inverse Heusler Fe2CuAl: theory against experiment

### Net moment
| source | value | notes |
|---|---|---|
| r2SCAN | 1.252 μB/atom | calculated |
| measured | 0.825 μB | saturation moment per atom, polycrystal, 5 K, SQUID magnetometry at 5 T |